DFT results

MS0 gives Ag2HgSnS3Se (space group Pm) (remark: doubtful) a refractive index at 589 nm of 2.512.

LAK predicts that ordered In0.5Al0.5S (space group Cm, no. 8) has a calculated band gap of 1.28 eV.

TASK gives CH4 (space group I-43m, no. 217) (at a pressure of 0.5 GPa) an electron effective mass of 0.65 m_e.

DFT-HSE06 gives α-Zn2V2O7 (at a pressure of 1.5 GPa) a calculated band gap of 3.88 eV.

DFT-PBEsol predicts that ordered ZnS0.25Te0.75 (space group P3m1, no. 156) has a formation energy of -0.44 eV/atom.

DFT-HSE06 predicts that AuTaF6 (space group P42/mcm, no. 132) (remark: without LO-TO splitting) has a highest zone-center phonon of 695 cm-1.

DFT-PBEsol gives LuAlH4F2 (space group I4/mmm, no. 139) an electron effective mass of 0.72 m_e.

r2SCAN+D3(BJ)+SOC predicts that TaNbSe (space group Imma, no. 74) (remark: doubtful: it includes the strain energy of another functional's geometry) has an energy relative to the P4mm order with 54% unlike pairs of 0.924 meV/atom.

rev-vdW-DF2 predicts that Hf2WS2Se4 (space group P3m1, no. 156) (uniaxial strain ε = -1.2% along [1-100]) has a mean transverse strain of 0.315 %.

DFT-HSE06 predicts that SrPb2SnTe3S (space group Pm, no. 6) (uniaxial strain ε = +2% along [100]) has a calculated band gap of 1.14 eV.

DFT-HSE06 gives SrEu4Ag5 (space group P4/mmm, no. 123) (lattice fixed to that of SrCa4Ag5) a calculated band gap of 0.00 eV.

DFT-PBEsol predicts that BaMgZn2 (space group R3m) has a volume of 26.4 Å³/atom.

r2SCAN+rVV10 predicts that ThFe2Si2 (space group I4/mmm, no. 139) (uniaxial strain ε = -3.6% along [100]) has a density of states within about 0.2 eV of the Fermi level of 0.616 states/eV per atom.

r2SCAN+rVV10 predicts that C10H4F2O2S (space group Pnma, no. 62) (at a pressure of 6 GPa) (remark: doubtful: the result may have an error that comes from the set-up or the analysis) has an electron effective mass of 2.21 m_e.

PBEsol+DMFT gives MoFeIrSi (space group R3m, no. 160) a largest lasting moment of a d shell in the paramagnet of 2.129 μB and a largest instantaneous moment of a d shell of 2.482 μB.

rev-vdW-DF2 predicts that ordered In2S1.5SeTe0.5 (space group Cm, no. 8) has a formation energy of -0.49 eV/atom.

SevenNet-0 (machine-learned potential) predicts that CsAsO2 (space group P3121) has a formation energy of -1.41 eV/atom.

DFT-PBEsol gives TlSbTe2 (space group R-3m, no. 166) (at a pressure of 1.5 GPa) a volume of 31.2 Å³/atom. In the lab, TlSbTe2 (R-3m) at ambient pressure shows a volume of 32.93 Å³/atom (diffraction).

PET-OMat-S (machine-learned potential) gives Y4SeO2 (space group R-3m, no. 166) (-0.5% (11-20) biaxial strain) an energy relative to the unstrained cell of 0.502 meV/atom and a mean in-plane stress, positive in tension of -0.842 GPa.

DFT (LDA) gives Ba2Ir2Al7Tl (space group P2/m, no. 10) (remark: doubtful) a density of states within about 0.4 eV of the Fermi level of 0.349 states/eV per atom.

SevenNet-0 (machine-learned potential) gives Rh5NiCu4 (space group P3m1, no. 156) a volume of 13.2 Å³/atom.

DFT-HSE06 predicts that Ir2BC3 (space group Fmm2) (remark: without LO-TO splitting) has a highest zone-center phonon of 1341 cm-1.

PET-MAD-S 1.6 (machine-learned potential) gives In6BP2Sb5 (space group R3m, no. 160) a formation energy of 0.02 eV/atom.

DFT-PBEsol predicts that Pt2ZnAl2 (space group P-3m1, no. 164) (at a pressure of 8 GPa) has an elastic constant C33 of 312.1 GPa, an elastic constant C44 of 73.28 GPa, a Poisson's ratio (Hill average) of 0.354, a longitudinal speed of sound in a polycrystal of 5.032 km/s, a transverse speed of sound in a polycrystal of 2.395 km/s and an elastic Debye temperature of 324.2 K.